First-principles data

compound	space group	system	theory	remark	result	observed
Mg₃Zn₂	P-3m1	-	SCAN	-	density of states within about 0.2 eV of the Fermi energy 0.215 states/eV per atom	-
ScCdGaAl	Pmmm	on the lattice of ScZnGaAl	hybrid DFT (HSE06)	-	density of states within about 0.2 eV of the Fermi energy 0.237 states/eV per atom; mean carrier speed at the Fermi energy 9.531 10⁵ m/s	-
NiWSe4	P2/c	-	HISS	-	V/N 18.6 Å3/atom	-
Mg₂HfIn	P4/mmm	-	WC+SOC	-	density of states within about 0.2 eV of the Fermi energy 0.447 states/eV per atom; mean carrier speed at the Fermi energy 4.882 10⁵ m/s	-
Cu₂InBTe₂Se₂	P1	-	hybrid DFT (HSE06)	-	calculated bandgap energy 1.57 eV	-
TiTa2W	P4/mmm	-	SevenNet-l3i5 (machine-learned potential)	-	C44 32.44 GPa; polycrystalline Poisson's ratio ν (Hill average) 0.409; polycrystalline longitudinal sound velocity 3.996 km/s; vt (polycrystal) 1.565 km/s; Debye temperature from elastic constants 204.4 K	-
WSnS₂Se₂	P-6m2	-	DFT (LDA)	-	wavenumber of the lowest-lying optical phonon at the Brillouin zone centre (negative if imaginary) 15.26 cm⁻¹	-
CaPdF6	Fm-3m	-	DFT-PBEsol	-	static dielectric constant κ 4.8	-
Ba₂AuP	R-3m	-	DFT-PBEsol	-	wavenumber of the lowest-lying optical phonon at the Brillouin zone centre (negative if imaginary) 57.20 cm⁻¹	-
In₄AlPAs₄	R3m	-1% strain applied along the [11-20] axis	hybrid DFT (HSE06)	-	V/N 26.6 Å3/atom	-
Ca₄Ag₃AuP₄	Imm2	-	DFT (r2SCAN)	without LO-TO splitting	maximum zone-center phonon frequency (no LO-TO splitting) 316 cm⁻¹	-
LaYO₃	Imma	-	evGW0@r2SCAN	-	calculated direct gap Eg,dir 5.873 eV	-
In₃NSb₂	I-4m2	-	DFT-PBEsol	-	V/N 26.9 Å3/atom	-
stannite Ag₂CdSnSe₄	-	under biaxial strain of +1.5% in the (110) plane	evGW0@r2SCAN	-	calculated direct gap Eg,dir 0.499 eV	-
L10 PdCu	P4/mmm	-	TPSS	-	calculated bandgap energy 0.00 eV	PdCu (Pm-3m): band gap = 0 eV (metallic, no gap)
SiCl₄	C2/c	at 3 GPa	r2SCAN+D3(BJ)	-	V/N 22.8 Å3/atom	-
LuMn₂Sb₂	P-3m1	-	DFT-PBEsol	doubtful	density of states within about 0.2 eV of the Fermi energy 0.686 states/eV per atom	-
Mg3Zn2Cu	Cmmm	on the lattice of Mg3Au2Cu	DFT-PBEsol	-	density of states within about 0.2 eV of the Fermi energy 0.294 states/eV per atom	-
In₄AlSb₅	I-4m2	applied [110]–[001] shear of +2.25%	hybrid DFT (HSE06)	-	calculated direct gap Eg,dir 0.537 eV	-
SrIr2As2	I4/mmm	-	HISS	-	density of states within about 0.2 eV of the Fermi energy 0.328 states/eV per atom	-
Sr2NiCu	Amm2	-	DFT (r2SCAN)	-	calculated bandgap energy 0.00 eV	-
Mg₆SO₃Se₂	P1	under biaxial strain of +1% in the (100) plane	hybrid DFT (HSE06)	-	calculated direct gap Eg,dir 2.743 eV	-
AgCuZnSnTe₄	I-4	-	PET-MAD-S 1.6 (machine-learned potential)	-	C44 24.84 GPa; polycrystalline Poisson's ratio ν (Hill average) 0.332; polycrystalline longitudinal sound velocity 3.404 km/s; vt (polycrystal) 1.708 km/s; Debye temperature from elastic constants 182.5 K	-
HfZrW₂Ge₂	I4mm	-	PET-OMAD-S (machine-learned potential)	-	Voigt–Reuss–Hill shear modulus 52.25 GPa; VRH Young's modulus 142.3 GPa; C11 196.6 GPa; C12 175.7 GPa; C13 124.4 GPa; C33 305.0 GPa	-
BaSb₂B₂O₇	R32	-	DFT (r2SCAN)	-	hole effective mass (harmonic mean over directions) 1.144 m0; Voigt–Reuss–Hill shear modulus 36.17 GPa; VRH Young's modulus 94.68 GPa; C11 183.8 GPa; C12 70.22 GPa	-
TiSn₂Se₆	P-31m	-	HSE06+D3(BJ)	doubtful	calculated direct gap Eg,dir 0.327 eV	-
ZnGeO₃	Amm2	-	r2SCANh	doubtful: it includes the strain energy of another functional's geometry	relative energy vs. the R-3 polymorph 76.94 meV per atom	-
MgGeN₂	R3m	-	DFT-PBEsol	-	Voigt–Reuss–Hill shear modulus 69.67 GPa; VRH Young's modulus 178.9 GPa; C11 260.4 GPa; C12 93.26 GPa; C13 59.00 GPa	-
LiNaNb2O6	Pmm2	-	SG4	-	calculated bandgap energy 1.90 eV	-
Ta₃MoW₂B₆	C2	-	r2SCAN+SOC	-	calculated bandgap energy 0.00 eV	-
Mg₃Hf₃Ir₃In₂Ga	Imm2	-	vdW-DF3-opt1	doubtful: it includes the strain energy of another functional's geometry	energy relative to the composition-weighted average of MgHfIrIn and MgHfIrGa in their F-43m forms 1.519 meV per atom	-
Ti₂InAl	P4/mmm	-	rVV10	-	formation enthalpy -0.26 eV per atom	-